1. Pt4Pd2Ge3 (Amm2): optB88-vdW (remark: doubtful: it includes the strain energy of another functional's geometry) E_form -0.36 eV per atom
2. Mg2HfTiO6 (I4/m): DFT-PBEsol (remark: without LO-TO splitting) highest optical phonon frequency at Γ 900 1/cm
3. Mg4SSe2Te (Pm): PET-OMat-S (machine-learned potential) E_form -1.18 eV per atom
4. YLuTa2O8 (P2), +2.4% biaxial strain in the (010) plane: MACE-MPA-0+D3(BJ) (machine-learned potential) volume 12.3 A^3/atom
5. MnFeNi2 (I-4m2), +2.4% biaxial strain in the (001) plane: DFT-PBEsol (remark: not the ground state) unit-cell edge length a 3.576 angstrom, unit cell dimension c 7.111 angstrom, density ρ 8.331 g/cm³, average distance from each atom to its closest neighbor 2.522 angstrom, shortest Fe–neighbor distance in the first coordination shell 2.522 angstrom, first-shell Fe bond distance (max.) 2.529 angstrom
6. zinc-blende CdTe, +3.6% uniaxial strain along [001]: PBE+D3(BJ) volume 35.4 A^3/atom [measured: unstrained CdTe (F-43m): volume = 34.01 Å³/atom (diffraction)]
7. W3Nb (Cmmm): DFT-PBEsol frequency of the lowest Γ-point optical mode (negative values denote imaginary frequencies) 95.92 1/cm
8. K2ZrWO6 (P4/mmm), at 3 GPa: DFT-r2SCAN average DOS within approximately ±0.2 eV of the Fermi level 0.089 states/eV per atom
9. In3GaN4 (Pm): PET-OMat-S (machine-learned potential) E_form -0.07 eV per atom
10. TiWGe2Si2 (C2): MACE-MPA-0 (machine-learned potential) volume 14.6 A^3/atom
11. GaB3N3As (Cm), at 2 GPa: DFT (LDA) volume 11.2 A^3/atom
12. ordered HgCl0.5I0.5 (I4mm), +2% uniaxial strain along [110]: SevenNet-0+D3(BJ) (machine-learned potential) energy difference ΔE with respect to the unstrained lattice 0.931 meV atom⁻¹, uniaxial stress σ (positive in tension) 0.457 GPa